Calculated properties

compound & symmetry & case & measured & method & remark & result \\
\hline
IrCdRbI4Cl2 & C2, monoclinic & - & - & DFT-PBEsol & - & formation enthalpy -0.87 eV per atom \\
ordered Mg0.2Zn0.8S0.8Se0.2 & R3m, rhombohedral & - & - & r2SCAN+D3(BJ) & doubtful: it includes the strain energy of another functional's geometry & formation enthalpy -1.11 eV per atom \\
Ga2InBSb3P & Cm, monoclinic & - & - & DFT-PBEsol & - & minimum optical phonon frequency ω_min at the Γ point (imaginary modes negative) 28.47 1/cm \\
TlPS2TeSe & P1, triclinic & - & - & DFT-PBEsol & without LO-TO splitting & highest optical phonon frequency at Γ 505 1/cm \\
ordered Mg0.25Zn0.75Se0.5Te0.5 & Amm2, orthorhombic & - & - & DFT-HSE06 & - & theoretical direct band gap 2.031 eV; directionally averaged hole effective mass (harmonic mean) 0.312 mₑ \\
NiIrMo2 & P4/mmm, tetragonal & - & - & DFT-PBEsol & - & directionally averaged resistivity–mean free path product 8.582 10⁻¹⁶ Ω m²; basal-plane resistivity scaling figure of merit (ρ_0λ) 7.629 10⁻¹⁶ Ω m²; ρλ along the c-axis 11.44 10⁻¹⁶ Ω m²; Hill-averaged Poisson ratio 0.293; longitudinal wave speed c_L in a polycrystal 6.044 km s⁻¹; polycrystalline transverse sound velocity 3.268 km s⁻¹ \\
Zn3PdN & Pm-3m, cubic & - & - & DFT-HSE06 & without LO-TO splitting & highest optical phonon frequency at Γ 464 1/cm \\
Ga5N2PSbAs & Cm, monoclinic & - & - & PET-MAD-S 1.6 (machine-learned potential) & - & bulk modulus B_0 86 GPa \\
NbW3 & Pm-3n, cubic & - & - & DFT-r2SCAN & - & ρ 16.03 g cm⁻³; average nearest-neighbor distance 2.631 Å; lattice parameter a 5.111 Å; ⟨d_NN⟩ (Nb site, 12-fold coordination) 2.857 Å \\
Be6Te5O & P31m, trigonal & - & - & DFT (LDA) & - & electron effective mass 0.39 mₑ \\
PdPtSi4 & P4/mmm, tetragonal & under 10 GPa pressure & - & HISS & - & minimum optical phonon frequency ω_min at the Γ point (imaginary modes negative) 87.91 1/cm \\
ordered In0.5Al0.5BN2 & Pm, monoclinic & ε_[001] = -2.25%, uniaxial & - & DFT-r2SCAN & - & lattice parameter a 4.778 Å; b lattice parameter 2.906 Å; lattice parameter c 5.157 Å; ρ 5.088 g cm⁻³; average nearest-neighbor distance 1.688 Å; minimum first-shell distance around Al 1.891 Å \\
Al2Ga2BAs5 & R3m, rhombohedral & - & - & r2SCAN50 & - & theoretical direct band gap 3.082 eV \\
InPOS3 & P1, triclinic & constrained to the GaPOS3 lattice & - & DFT-r2SCAN & - & average nearest-neighbor distance 1.880 Å; average distance from the In site to its first coordination shell 2.113 Å \\
PtZrHfSe3STe2 & Cm, monoclinic & - & - & rVV10 & doubtful: the cell and its end members may not have kept one structure & energy of mixing ΔE_mix (reference states: Hf2PtSe3STe2 and Zr2PtSe3STe2, both in space group Cm) -2.241 meV atom⁻¹ \\
fluorite-type cobalt disilicide & Fm-3m, cubic & ε_biax = -1% in the (001) plane & - & DFT-r2SCAN & - & theoretical E_g 0.00 eV \\
NaRhF6 & R-3 & -0.8% biaxial strain in the (0001) plane & - & DFT-r2SCAN & without LO-TO splitting & highest optical phonon frequency at Γ 649 1/cm \\
InLuS2 & R3m, rhombohedral & - & - & PET-OMAD-S (machine-learned potential) & - & stiffness matrix element C44 24.87 GPa; Hill-averaged Poisson ratio 0.289; longitudinal wave speed c_L in a polycrystal 3.547 km s⁻¹; polycrystalline transverse sound velocity 1.933 km s⁻¹; elastic Debye temperature θ_D 225.3 K \\
α-tin monosulfide & Pnma, orthorhombic & - & smallest direct gap = 1.28 eV (orthorhombic puckered-layer (Pmcn), 300 K, polarized reflection/transmission) & DFT-HSE06 & - & theoretical direct band gap 1.691 eV \\
HfZr4Ga & P4/mmm & - & - & LAK & - & theoretical E_g 0.00 eV \\
InCd2KTe4 & I-42m, tetragonal & - & - & DFT-r2SCAN & - & ρ 4.723 g cm⁻³; average nearest-neighbor distance 2.883 Å; lattice parameter a 7.185 Å; lattice parameter c 12.11 Å; mean bond length at the Te site for 3-fold coordination 2.859 Å \\
Zn2GaPN4 & I-4 & +2% biaxial strain in the (001) plane & - & DFT (LDA) & - & strain energy 6.672 meV atom⁻¹; average in-plane stress (tensile positive) 5.018 GPa \\
Zn2OSe & P3m1 & at 1 GPa & - & DFT-r2SCAN & - & volume 16.7 Å³/atom \\
chalcopyrite MgSiAs2 & I-42d & - & - & DFT-r2SCAN & - & formation enthalpy -0.42 eV per atom \\
Zn4Au2Rh & I4/mmm, tetragonal & - & - & DFT-PBEsol & - & minimum optical phonon frequency ω_min at the Γ point (imaginary modes negative) 46.32 1/cm; 300 K lattice-scattering resistivity in the basal plane 27.69 μΩ·cm; ρ_c (phonon-limited, 300 K) 8.914 μΩ·cm; total EPC strength λ 0.324; electron MFP at 300 K 11.96 nm \\
F (fluorine) & R-3m, rhombohedral & under 4 GPa pressure & - & rVV10 & - & minimum optical phonon frequency ω_min at the Γ point (imaginary modes negative) 62.18 1/cm \\
InAs (indium arsenide) & P4_2/mnm, tetragonal & - & InAs (zincblende, F-43m): density = 5.667 g/cm³ & DFT-r2SCAN & - & lattice parameter a 7.452 Å; lattice parameter c 4.329 Å; ρ 5.243 g cm⁻³; average nearest-neighbor distance 2.627 Å; mean bond length at the In site for 4-fold coordination 2.650 Å \\
ordered Ga0.8Al0.2P0.8As0.2 & I-4m2, tetragonal & - & - & r2SCAN+rVV10 & doubtful & electron effective mass 0.35 mₑ \\
Ga3AlBi3As & Pm & on the lattice of Ga3AlSb3As & - & DFT-r2SCAN & - & theoretical E_g 0.00 eV \\
Cd5SrO6 & C2/m, monoclinic & - & - & DFT-r2SCAN & - & formation enthalpy -1.54 eV per atom \\
InAl3P2As2 & P3m1 & - & - & DFT-r2SCAN & - & minimum optical phonon frequency ω_min at the Γ point (imaginary modes negative) 52.88 1/cm; orientation-averaged phonon thermal conductivity at 300 K 35.16 W m⁻¹ K⁻¹; lattice thermal conductivity perpendicular to the c axis at 300 K 41.73 W m⁻¹ K⁻¹; c-axis lattice thermal conductivity at 300 K 22.02 W m⁻¹ K⁻¹; mean κ_lat of the monoisotopic crystal at T = 300 K 35.23 W m⁻¹ K⁻¹ \\
ordered ZnS0.25Se0.75 & Cm, monoclinic & - & - & DFT-PBEsol & - & formation enthalpy -0.70 eV per atom \\